Computed values

Compound	Space group	experimental value	Method	Remark	Mean atomic volume [Å³/atom]
BAlN2	Pmn2_1	-	DFT (PBEsol)	-	8.0
anatase-type ZrO2	I41/amd	ZrO2 (P21/c): volume = 11.72 Å³/atom (diffraction)	LDA+U	-	14.0
YScO3	R-3	-	MACE-MPA-0 (machine-learned potential)	-	13.3
PbSnSTe	R3m	-	DFT-LDA	-	27.3
In2BAs3	Imm2	-	PET-OMAD-S (machine-learned potential)	-	22.5
K2NiAs2	Cmcm	volume = 26.32 Å³/atom (diffraction)	DFT (PBE)	-	27.3
Na2TiMoO6	R3	-	DFT (PBEsol)	-	11.2
Ti2Sn	P63/mmc	volume = 17.81 Å³/atom (diffraction)	DFT (PBEsol)	-	17.6
ScTaAl2	Pmn2_1	-	DFT (PBEsol)	-	18.3
SiO2	C222_1	volume = 15.08 Å³/atom (diffraction)	MACE-MPA-0 (machine-learned potential)	-	15.8
NaCuCl2	P3m1	-	PET-OMat-S+D3(BJ) (machine-learned potential)	-	22.8
MgZnGeO4	Imma	-	DFT (PBEsol)	-	10.3
Ta3V2C5	Immm	-	DFT (PBEsol)	-	10.2
TiGeSi	Imm2	-	MACE-MPA-0 (machine-learned potential)	doubtful: it relaxed to a cell whose proportions differ from the given one's by over 8%	15.3
Sr2HfTiO6	I4/m	-	DFT (PBE)	-	13.0
rutile VO2	-	volume = 9.77 Å³/atom (diffraction)	SevenNet-0 (machine-learned potential)	doubtful: it relaxed to a cell whose proportions differ from the given one's by over 8%	10.3